1. Cu<sub>2</sub>TiSe<sub>3</sub> in C2/m: r²SCAN G 29 GPa, Young modulus 74 GPa
2. PdZn<sub>3</sub> in I4/mmm: r²SCAN G 45 GPa, Young modulus 121 GPa
3. TiVC<sub>2</sub> in C2/m: r²SCAN G 212 GPa, Young modulus 513 GPa
4. GdAu in Cmcm: r²SCAN G 23 GPa, Young modulus 64 GPa
5. MgCoSiO<sub>4</sub> in Pnma: r2SCAN+U G 70 GPa, Young modulus 181 GPa
6. LuMn6Sn4Ge2 in P6/mmm: r²SCAN G 57 GPa, Young modulus 135 GPa
7. Cs<sub>2</sub>Pd<sub>3</sub>Bi<sub>2</sub> in C2/m: r2SCAN+rVV10 G 11 GPa, Young modulus 30 GPa
8. GaGeO<sub>3</sub> in Cc: r²SCAN G 43 GPa, Young modulus 108 GPa
9. CaLaCu<sub>4</sub> in Immm: r²SCAN G 18 GPa, Young modulus 49 GPa
10. MgAl<sub>10</sub>O<sub>16</sub> in R3m: r²SCAN G 113 GPa, Young modulus 287 GPa
11. ZrCu<sub>3</sub> in Pmmn: r²SCAN G 37 GPa, Young modulus 102 GPa
12. Mg2MnF6 in P-31m: r2SCAN+U+rVV10 G 44 GPa, Young modulus 115 GPa
13. Mg<sub>2</sub>MnPd<sub>6</sub> in Pnma: r²SCAN G 47 GPa, Young modulus 128 GPa
14. Bi<sub>2</sub>MnPdO<sub>6</sub> in C2/c: r2SCAN+U G 57 GPa, Young modulus 148 GPa
15. lithium strontium germanate in I-42m: r²SCAN G 51 GPa, Young modulus 129 GPa
16. Sr4NiZn3 in Pm: r²SCAN G 12 GPa, Young modulus 31 GPa
17. Ni3Si in P63/mmc: r²SCAN G 79 GPa, Young modulus 213 GPa [observed: Ni3Si (Pm-3m): Young's modulus = 139.3 GPa]
18. monoclinic hafnium molybdate in C2/c: r²SCAN G 48 GPa, Young modulus 126 GPa
19. BaMgSb<sub>2</sub> in I4/mmm: r2SCAN+rVV10 G 28 GPa, Young modulus 68 GPa
20. alpha-Sm in R-3m: r²SCAN G 22 GPa, Young modulus 55 GPa [observed: shear modulus = 19.5 GPa (CRC handbook value), Young's modulus = 49.7 GPa (α-Sm type, 298 K)]
21. Hg<sub>5</sub>O<sub>4</sub>Br<sub>2</sub> in Ibam: r²SCAN G 14 GPa, Young modulus 39 GPa
22. Ba<sub>2</sub>Zn<sub>3</sub>F<sub>10</sub> in C2/m: r2SCAN+rVV10 G 32 GPa, Young modulus 85 GPa
23. Sc<sub>5</sub>Pd<sub>4</sub>Si<sub>6</sub> in Immm: r²SCAN G 75 GPa, Young modulus 189 GPa
24. Mg<sub>3</sub>Al<sub>2</sub>Se<sub>6</sub> in R-3m: r2SCAN+rVV10 G 25 GPa, Young modulus 62 GPa